1. FeCl$_{2}$ (space group R$\bar{3}$m), sheet, 1-layer: GGA-PBEsol density of electronic states g(E) within roughly 0.2 eV on either side of the Fermi level 0.852 states/eV per atom, degree of spin polarisation around E$_{F}$ -100 %, largest on-site spin moment 3.403 μB
2. HfZrTiN$_{3}$(010) (space group Imm2), film thickness 4.5 Å: GGA-PBE (remark: doubtful) density of electronic states g(E) within roughly 0.2 eV on either side of the Fermi level 0.509 states/eV per atom
3. TaWMo$_{2}$N$_{4}$ (space group P3m1): GGA-PBE density of electronic states g(E) within roughly 0.4 eV on either side of the Fermi level 0.351 states/eV per atom
4. PtNiGe$_{2}$(100) (space group Pmn2$_{1}$), film thickness 3.6 Å: GGA-PBEsol density of electronic states g(E) within roughly 0.2 eV on either side of the Fermi level 0.416 states/eV per atom
5. RuNiAl$_{3}$ (space group I4mm): SevenNet-l3i5 (machine-learned potential) bulk modulus K 143 GPa
6. TaNb2N3 (space group P-6m2), neutral Ta vacancy, 24-atom cell, from the pure elements: GGA-PBEsol ΔE$_{f}$ 4.07 eV
7. CoPtNi (space group P3m1), (11-20) surface, 5.3 Å film: GGA-PBE surface energy per unit area 1.98 J/m²
8. 1T-SnSe$_{2}$ (space group P$\bar{3}$m1), sheet, thickness of 4 layers: PBE+D3(BJ) ionization potential (IP) 5.85 eV
9. monoclinic GaTe (space group C2/m), sheet, 1-layer: SevenNet-0+D3(BJ) (machine-learned potential) cleaving energy 0.31 J/m²
10. AgIn$_{2}$(10$\bar{1}$1) (space group P$\bar{3}$m1), film thickness 8.1 Å: GGA-PBE density of electronic states g(E) within roughly 0.2 eV on either side of the Fermi level 0.337 states/eV per atom
11. ordered Al$_{0.25}$In$_{0.75}$P$_{0.5}$Sb$_{0.5}$ (space group Fmm2): PET-MAD-S 1.6 (machine-learned potential) heat of formation -0.29 eV per atom
12. AlOCl (space group Pmmn): PBE+D3(BJ) volume 15.0 Å3/atom; vs experiment: volume 16.71 Å³/atom (diffraction)
13. sellaite (MgF$_{2}$), (001) facet, film thickness 6.0 Å: DFT-LDA surface energy per unit area 1.20 J/m²
14. ordered Ta$_{0.5}$Nb$_{0.5}$As$_{0.5}$P$_{0.5}$ (space group Imm2): GGA-PBEsol density of electronic states g(E) within roughly 0.2 eV on either side of the Fermi level 0.153 states/eV per atom, mean Fermi speed 3.474 10⁵ m/s
15. ordered ZnGa$_{0.5}$Al$_{1.5}$O$_{4}$ (space group P1), neutral Ga on the Al site (site 1 of 3), supercell size: 28 atoms, reference: pure elements: MACE-MPA-0 (machine-learned potential) ΔE$_{f}$ 2.53 eV
16. ordered Ga$_{0.8}$Al$_{0.2}$Sb$_{0.2}$As$_{0.8}$ (space group Cm): GGA-PBE heat of formation -0.32 eV per atom
17. beta-Si$_{3}$N$_{4}$(0001) (space group P6$_{3}$/m), film thickness 4.4 Å: HSE06@PBE ionization potential (IP) 6.75 eV
18. Ta$_{6}$AuAg (space group Pm$\bar{3}$), Cu atom occupying an Ag lattice site, 1/4 substitution: GGA-PBE (remark: doubtful) density of electronic states g(E) within roughly 0.4 eV on either side of the Fermi level 1.056 states/eV per atom
19. ZrPtSi$_{2}$(100) (space group Pmn2$_{1}$), film thickness 4.1 Å: GGA-PBE average distance from each atom to its closest neighbor 2.518 Å, film thickness measured between the outermost atomic centers 2.323 Å, shortest interatomic contact 2.433 Å
20. NiCu$_{2}$ (space group Immm), neutral vacant Ni site, in the copper-rich limit, using a cell of 27 atoms: SevenNet-0 (machine-learned potential) ΔE$_{f}$ 0.88 eV
21. NbW$_{3}$S$_{3}$Se$_{5}$ (space group Pm): DFT-LDA volume 19.1 Å3/atom
22. In2AlGaP4 (space group Cm): r²SCAN volume 22.9 Å3/atom
23. CdZnV$_{2}$O$_{7}$ (space group C2): AM05 conduction-band effective mass 1.77 mₑ
24. PbSnSe$_{2}$(100) (space group P4/nmm), film thickness 4.3 Å: GGA-PBE surface energy per unit area 0.15 J/m²